Calculated properties

crystal  symmetry  system  method  remark  calculated E_g [eV]  observed
Li2CdSnS4  Pmn21  +3% biaxial strain in the (010) plane  DFT-r2SCAN  -  2.22  unstrained Li2CdSnS4 (orthorhombic, Pmn21): band gap = 3.26 eV
ZrF4  Ccce  at 6 GPa  r2SCAN+D3(BJ)  -  6.27  -
TaNb2N3  Amm2  +4.5% uniaxial strain along [010]  DFT-PBEsol  -  0.00  -
Ag4ClI3  P3m1  -  DFT (LDA)  -  0.85  -
Ca3SSe2  P3m1  -  HSE06@PBE  -  3.11  -
Mo2S3Te  P3m1  P3m1 order with 20% unlike pairs  MS2  -  0.24  -
ZnSiN2  P3m1  +0.5% uniaxial strain along [0001]  GW (G₀W₀@LDA)  -  2.01  -
CsRbAu2  Fm-3m  -  HSEsol  -  0.87  -
cubic CaTiO3  -  -  GW (G₀W₀@PBE)  -  3.39  CaTiO3 (Pnma): band gap = 3.4 eV
BeCd3Se2Te2  P3m1  -  DFT-PBE  -  0.41  -
Ga2AlAs3  P3m1  on the lattice of Ga2AlP3  DFT-r2SCAN  -  1.44  -
AlN  -  -  PBE+D2  -  4.16  band gap = 6.3 eV (hexagonal)
InGaS2  P63mc  -  HSE06@PBE  -  1.78  -
GaAlAsSb  Pmm2  -  WC  doubtful: the gap is so narrow that the bands may be crossed or inverted  0.09  -
LaYO3  P3m1  at 10 GPa  WC  -  4.03  -
Ba2BiTaO6  Pmm2  +3% uniaxial strain along [001], other dimensions held  HSE06@PBE  doubtful: the k-points may have missed a band edge, or a crossing of bands  3.16  Ba2BiTaO6 (R-3): band gap = 3.2 eV (film, 40 nm, optical absorption)